| formula | symmetry | system | functional | remark | mean atomic volume [Å3/atom] | experiment |
|---|---|---|---|---|---|---|
| HfGaZn | Imma, no. 74 | - | optB86b-vdW | - | 16.3 | - |
| Cu₃AsTe₂Se₂ | C2, no. 5 | uniaxial [001] strain of +1% | SevenNet-l3i5 (machine-learned potential) | - | 24.5 | - |
| zinc aluminum selenide | I-42m, no. 121 | - | r2SCAN+rVV10 | - | 23.6 | ZnAl2Se4 (I-4): volume 23.58 Å³/atom (diffraction) |
| rhombohedral alite (tricalcium silicate) | - | -2.4% equibiaxial strain in (10-10) | PBEsol | - | 13.1 | unstrained Ca3SiO5 (R3m): volume 13.10 Å³/atom (diffraction) |
| TaW₄ | R-3m, no. 166 | -1% equibiaxial strain in (11-20) | PET-OMAD-S (machine-learned potential) | - | 15.9 | - |
| In₃GaPSb₃ | Amm2, no. 38 | - | r2SCAN+D3(BJ) | - | 30.7 | - |
| ordered Cd₀.₅Hg₀.₅Se | Cm, no. 8 | +1.5% equibiaxial strain in (001) | Stillinger-Weber (force field) | - | 28.4 | - |
| TiMoN | P31m, no. 157 | - | r2SCAN | - | 12.0 | - |
| ordered W₀.₂₅Mo₀.₇₅N | Cmm2, no. 35 | - | OFR2 | - | 10.1 | - |
| manganese diboride | P6₃/mmc, no. 194 | - | HSE06 | doubtful | 8.5 | MnB2 (P6/mmm): volume 7.93 Å³/atom (diffraction) |
| LiCuGa₂Se₂S₂ | C2, no. 5 | +2.4% equibiaxial strain in (010) | PBEsol | - | 20.7 | - |
| Mg2LaZn2 | I4/mmm | -2% biaxial strain in the (110) plane | LDA | - | 21.1 | - |